tetragonal ZnF2; HSE06; calculated bandgap: 6.07 eV; vs expt.: band gap 7.0 eV
Al5PtW2 in P4/mmm, tetragonal; PBEsol; volume per atom: 15.0 Å³/atom
rock-salt LaSe in Fm-3m, cubic; PET-OMAD-S (machine-learned potential); formation energy from the elements: -1.88 eV atom⁻¹; vs expt.: formation enthalpy -398.5 kJ/mol (298.15 K, derived from measured atomisation enthalpy, Knudsen effusion mass spectrometry)
NbCu in P63/mmc; PBEsol; formation energy from the elements: 0.58 eV atom⁻¹
wurtzite AlN in P63mc, +2% biaxial strain in the (0001) plane, other dimensions held; r²SCAN+rVV10; effective mass of electrons: 0.30 m_0
rock-salt TaC, biaxial ε_∥ = +0.5%, (001) plane; SevenNet-l3i5 (machine-learned potential); volume per atom: 11.3 Å³/atom; vs expt.: unstrained TaC (Fm-3m): volume 11.04 Å³/atom (diffraction)
LiKI2 in P4/mmm, tetragonal; PBEsol; elastic-constant Debye temperature T_D: 152.4 K
Al2RhLi in Fm-3m, cubic; vdW-DF-cx; average DOS within approximately ±0.2 eV of the Fermi level: 0.370 states/eV per atom; Fermi-surface average of v_F: 8.137 10⁵ m/s
ZnGeO3 in R-3c, rhombohedral; PBEsol (remark: doubtful); relative permittivity ε_r (electronic contribution, averaged over directions): 4.776; mean long-wavelength refractive index: 2.185
AuCu3-type In3Y in Pm-3m, cubic, biaxial ε_∥ = +1%, (001) plane; PET-OMat-S (machine-learned potential) (remark: without LO-TO splitting); highest-frequency Γ mode without LO–TO splitting: 153 cm^-1
CdSe in Cmc21, orthorhombic; PBEsol; Voigt–Reuss–Hill shear modulus: 14.89 GPa; E_Hill: 40.79 GPa; Poisson's ratio (Voigt–Reuss–Hill average): 0.370; aggregate compressional wave velocity V_P: 3.581 km/s; v_t (polycrystal): 1.627 km/s; elastic-constant Debye temperature T_D: 179.3 K; vs expt.: CdSe (P63mc): shear modulus 15.3 GPa, Young's modulus 50 GPa, Poisson's ratio 0.37, longitudinal speed of sound 3.86 km/s (300 K), transverse speed of sound 1.622 km/s (polycrystal, 295 K, ultrasonic pulse-echo), Debye temperature 181 K
VHf3N4 in Pm-3m, cubic; HSE06 (remark: not the ground state); calculated bandgap: 0.00 eV
epsilon-Ti2N in P42/mnm, tetragonal; PBEsol; elastic constant C33: 458.4 GPa; elastic constant C44: 148.4 GPa; Poisson's ratio (Voigt–Reuss–Hill average): 0.258; aggregate compressional wave velocity V_P: 8.757 km/s; v_t (polycrystal): 5.003 km/s; elastic-constant Debye temperature T_D: 722.0 K
cubic Rb2S, [001] axis strained uniaxially by +2.25%; r2SCAN; volume per atom: 39.5 Å³/atom; vs expt.: unstrained Rb2S (Fm-3m): volume 37.31 Å³/atom (diffraction)
AgKCl2 in P4/mmm, tetragonal; PET-OMAD-S (machine-learned potential) (remark: doubtful: the cell and its end members may not have kept one structure); AgCl–KCl mixing energy (Fm-3m endmembers as reference): 84.50 meV atom⁻¹
TiCd in P4/nmm; vdW-DF-C09; average DOS within approximately ±0.2 eV of the Fermi level: 0.610 states/eV per atom; Fermi-surface average of v_F: 3.595 10⁵ m/s
hexagonal TiB2, 7.5 GPa; PBEsol; volume per atom: 8.2 Å³/atom; vs expt.: TiB2 (P6/mmm) at ambient pressure: volume 8.55 Å³/atom (diffraction)
β-MoSi2; PBEsol (remark: without LO-TO splitting); highest-frequency Γ mode without LO–TO splitting: 417 cm^-1; vs expt.: MoSi2 (I4/mmm): highest zone-centre phonon 440 cm⁻¹ (Raman scattering)
Na3CsCl4 in Pm-3m, cubic; PBEsol; effective mass of electrons: 0.43 m_0
hexagonal La2O3 in P-3m1; PBE+D3(BJ); calculated min. direct gap: 3.987 eV; vs expt.: La2O3 (C-form, Ia-3): optical gap 5.6 eV (film, onset of strong absorption, UV absorption edge)
CaF2-type CoSi2; GFN1-xTB (tight binding) (remark: without LO-TO splitting); highest-frequency Γ mode without LO–TO splitting: 336 cm^-1
antifluorite Na2O, [001] axis strained uniaxially by -1%; PBE (remark: doubtful); hole eff. mass (directional harmonic avg.): 1.551 m_0
half-Heusler IrTiSb in F-43m, cubic; HSE06; calculated bandgap: 1.74 eV; vs expt.: optical gap 2.4 eV (diffuse reflectance)
fluorite-type Sn2Pt; PET-OMAD-S (machine-learned potential) (remark: without LO-TO splitting); highest-frequency Γ mode without LO–TO splitting: 142 cm^-1
B2AsSb in R3m, rhombohedral, [0001] axis strained uniaxially by +1.5%; mBJ; hole eff. mass (directional harmonic avg.): 0.248 m_0
cubic diamond (C); PBE+D3(BJ); volume per atom: 5.7 Å³/atom; vs expt.: volume 5.67 Å³/atom (303 K, diffraction)
zinc-blende InP; PBE; calculated bandgap: 0.47 eV; vs expt.: band gap 1.42 eV (zincblende, 0 K)
L12 LuAl3 in Pm-3m; PW91; average DOS within approximately ±0.2 eV of the Fermi level: 0.340 states/eV per atom; Voigt–Reuss–Hill shear modulus: 61.19 GPa; E_Hill: 145.8 GPa; elastic constant C11: 159.0 GPa; elastic constant C12: 38.66 GPa; elastic constant C44: 61.89 GPa
Cu2SiO3 in Cmc21; r2SCAN (remark: doubtful: it includes the strain energy of another functional's geometry); formation energy from the elements: -1.65 eV atom⁻¹
AlSb in F-43m, -1.5% biaxial strain in the (110) plane; mBJ; calculated bandgap: 1.52 eV; vs expt.: unstrained AlSb (zincblende, F-43m): band gap 1.6 eV (0 K)
GaAl2P2N in I-4m2; PBEsol (remark: without LO-TO splitting); highest-frequency Γ mode without LO–TO splitting: 507 cm^-1
Bi2LuO4Cl in P4/mmm, tetragonal; HSE06@PBE; calculated bandgap: 2.44 eV